DFT results

B2 RuAl (Pm-3m, #221), +2.4% uniaxial strain along [001], other dimensions held by LDA+SOC => density of states within about 0.2 eV of the Fermi level 0.820 states/eV per atom, mean Fermi velocity 5.299 10⁵ m/s
CrMnPt2Cd2 (R3m, #160) by DFT (PBE) (remark: not the ground state) => formation energy 0.1 eV/atom
LaPb3 (Pm-3m, #221) by PET-OMat-S (machine-learned potential) => volume 31 Å³/atom [experimental value: volume 29.52 Å³/atom (diffraction)]
SnSi5Ge6 (Pmm2, #25) by DFT-LDA => calculated smallest direct gap 0.249 eV
HgGaAlO4 (R3m, #160), +4.5% shear strain between [11-20] and [0001] by DFT (PBEsol) (remark: doubtful: the cells may differ in a second way, such as a distortion that only some of them made, so their differences needn't come from the stated change) => mean distance to the nearest neighbour 1.954 Å, shortest distance from Al to its first shell of neighbours 1.968 Å, longest distance from Al to its first shell of neighbours 2.093 Å
GaAlAs2 (P3m1) by DFT (PBE) => volume 24 Å³/atom
Cd2SeTe (R-3m, #166) by DFT (PBEsol) => volume 25 Å³/atom
GeSi4C4Sn (P3m1, #156) by GFN1-xTB (tight binding) => volume 14 Å³/atom
CdI2-type HfSe2, -0.5% biaxial strain in the (0001) plane by PET-OMat-S+D3(BJ) (machine-learned potential) => volume 24 Å³/atom
Cs4RbF5 (C2/m) by DFT (PBEsol) => volume 25 Å³/atom
HfZr2SiO8 (Pmmm, #47) by SevenNet-l3i5 (machine-learned potential) => bulk modulus 229 GPa
GaN (P63/mmc, #194) by PW91 (remark: doubtful: it includes the strain energy of another functional's geometry) => formation energy 0.0 eV/atom [experimental value: GaN (P63mc): formation enthalpy -37.7 kcal/mol (N2 equilibrium pressure)]
Rb2Pd3Se4 (Fddd, #70) by DFT (PBEsol) => lattice constant a 6.347 Å, lattice constant b 11.08 Å, lattice constant c 26.95 Å, density 5.652 g/cm³, mean distance to the nearest neighbour 2.708 Å, shortest distance from Se to its first shell of neighbours 2.453 Å [experimental value: a = 11.075, b = 27.094, c = 6.355 Å (orthorhombic Fddd, layered kagome, powder XRD, on the paper's own axes)]
MgCdTe2 (P3m1, #156), -3% uniaxial strain along [11-20] by DFT-LDA => volume 32 Å³/atom
TiTaC2 (Fd-3m, #227) by PET-OMat-S (machine-learned potential) => formation energy -0.8 eV/atom
CaPbHfTiO6 (Pm, #6), at 12 GPa by HSE06 hybrid DFT (remark: doubtful: the cells may differ in a second way, such as a distortion that only some of them made, so their differences needn't come from the stated change) => calculated band gap 3.5 eV
hexagonal InN, -1.5% uniaxial strain along [0001] by vdW-DF-cx => volume 16 Å³/atom [experimental value: unstrained InN (P63mc): volume 15.39 Å³/atom (diffraction)]
stannite Cu2HgGeS4 (I-42m), -2% biaxial strain in the (001) plane by DFT-LDA (remark: doubtful: the gap is so narrow that the bands may be crossed or inverted) => calculated band gap 0.0 eV [experimental value: unstrained Cu2HgGeS4 (high-temperature orthorhombic, Pmn21): band gap 1.6 eV]
Mg6AuCu (P4/mmm, #123) by EAM (force field) => bulk modulus 55 GPa
SnPt2S2Te3Se, isolated sheet, +2.4% uniaxial strain along a shortest lattice vector by r2SCAN meta-GGA => electron effective mass 3.83 m_e
ZrSiC2 (R3m, #160) by r²SCAN+rVV10 => calculated smallest direct gap 1.269 eV
C (R-3m, #166) by WC (remark: doubtful: it includes the strain energy of another functional's geometry) => energy relative to the diamond structure -34.14 meV/atom
K2TaNbO6 (P4/mmm, #123) by DFT (PBEsol) => energy relative to the Amm2 structure 0.93 meV/atom
W3MoS6Se2 (P3m1, #156), -1.5% uniaxial strain along [11-20] by GFN1-xTB (tight binding) => electron effective mass 0.92 m_e